Computed values

- cubic strontium hydride fluoride (SrHF) (space group F-43m, No. 216), -1.5% biaxial strain in the (001) plane: LAK volume per atom 16 Å³/atom
- Sr3Ti2ZrO9 (space group P4/mmm), at 4 GPa: PET-MAD-S 1.6 (machine-learned potential) volume per atom 12 Å³/atom
- cubic AlCoNi (space group F-43m, No. 216): EAM (force field) volume per atom 13 Å³/atom
- trigonal PtVS₂Se₂ (space group P-3m1, No. 164): PBE+D3(BJ) volume per atom 19 Å³/atom
- Ruddlesden–Popper Nb₂SrLi₂O₇ (space group I4/mmm, No. 139): LDA volume per atom 11 Å³/atom; vs lab value: volume = 11.76 Å³/atom (diffraction)
- trigonal ordered W₀.₇₅Mo₀.₂₅S₁.₇₅Se₀.₂₅ (space group P3m1, No. 156): GFN1-xTB (tight binding) volume per atom 17 Å³/atom
- trigonal CdPbS₂ (space group P3m1, No. 156), at 1.5 GPa: GGA-PBE volume per atom 30 Å³/atom
- monoclinic zirconium trisulphide (ZrS₃) (space group P2₁/m, No. 11): SevenNet-0+D3(BJ) (machine-learned potential) volume per atom 20 Å³/atom
- Ni3Pb2S2 (space group R-3m): PET-OMat-S (machine-learned potential) volume per atom 18 Å³/atom; vs lab value: volume = 17.51 Å³/atom (diffraction)
- rhombohedral ordered Au₃Ga₀.₅Al₀.₅F₆ (space group R-3m, No. 166), at 20 GPa: MACE-MPA-0 (machine-learned potential) volume per atom 12 Å³/atom
- theta-dinickel silicide: GFN1-xTB (tight binding) volume per atom 13 Å³/atom; vs lab value: volume = 10.22 Å³/atom (diffraction)
- tetragonal ordered MgS₀.₅Se₀.₅ (space group P-4m2, No. 115): r²SCAN volume per atom 24 Å³/atom
- orthorhombic ordered Hf₀.₂₅Zr₀.₇₅O₂ (space group C222, No. 21): r²SCAN volume per atom 14 Å³/atom
- rhombohedral TaSiC₂ (space group R3m, No. 160): GGA-PBE volume per atom 12 Å³/atom
- orthorhombic ordered SrZr₀.₅Hf₀.₅O₃ (space group Pmm2, No. 25): GGA-PBE volume per atom 14 Å³/atom
- Nb2WCN2 (space group Ima2): SevenNet-l3i5 (machine-learned potential) volume per atom 11 Å³/atom